Calculated properties

At the DFT-PBEsol level, In5GaP6 (space group P3m1) (+1.5% uniaxial strain along [0001], other dimensions held) shows a calculated smallest direct gap of 0.381 eV.
At the r2SCAN+D3(BJ) level, a sheet of As2S3 (+2% uniaxial strain in its plane, at right angles to a shortest lattice vector) shows a calculated smallest direct gap of 2.564 eV.
At the PBE0 level, MgZnO₂ (space group No. 156) shows a calculated smallest direct gap of 3.912 eV. In the lab, MgZnO2 (alloy, P63mc) shows a band gap of 4.5 eV (film).
At the DFT-PBE level, half-Heusler TiPtGe (space group F-43m) (+0.8% biaxial strain in the (001) plane) shows a calculated smallest direct gap of 1.733 eV.
According to HSE06@PBE, a nanosheet of WTe₂ (+0.75% biaxial strain in its plane) (remark: doubtful: the step to a band edge, which was taken from another method's bands, may not hold here) has a calculated smallest direct gap of 1.514 eV.
According to GW (G0W0 from PBE), ScAlO₃ (space group No. 160) has a calculated smallest direct gap of 5.316 eV.
At the r2SCAN+rVV10 level, WMo3S8 (space group Cm) (+2% uniaxial strain along [010]) shows a calculated smallest direct gap of 1.319 eV.
At the HSE06@PBE level, Rb₂CaH₄ (space group No. 139) shows a calculated smallest direct gap of 4.465 eV.
According to PBE+rVV10L, CdHgS₂ (space group No. 160) (remark: doubtful: the gap is so narrow that the bands may be crossed or inverted) has a calculated smallest direct gap of 0.095 eV.
According to GW (G0W0 from PBE), zinc-blende AlP (space group F-43m) (on the lattice of GaP) has a calculated smallest direct gap of 4.296 eV. In the lab, unstrained AlP (F-43m) shows a smallest direct gap of 3.56 eV (300 K).
According to PBE0@PBE, cubic NaTaO₃ (+1.5% shear strain between [110] and [001]) has a calculated smallest direct gap of 5.494 eV. As measured, unstrained NaTaO3 (orthorhombic perovskite, Pnma) has a band gap of 4.0 eV.
According to r2SCAN+D3(BJ), Ga4TeSe3 (space group P2/m) (+3% biaxial strain in the (001) plane) has a calculated smallest direct gap of 0.551 eV.
At the HSE06@PBE level, Al₃PAsSb (space group No. 156) (at 6 GPa) shows a calculated smallest direct gap of 1.473 eV.
At the HSE06@PBE level, BaSrZrSnO₆ (space group No. 216) shows a calculated smallest direct gap of 6.154 eV.
At the DFT-HSE06 level, Sr2TiSnO6 (space group I4/m) (remark: doubtful: the step to a band edge, which was taken from another method's bands, may not hold here) shows a calculated smallest direct gap of 4.712 eV.
According to HSEsol, RbBa₄Sb₃O (space group No. 140) (on the lattice of KBa4Sb3O) has a calculated smallest direct gap of 1.645 eV.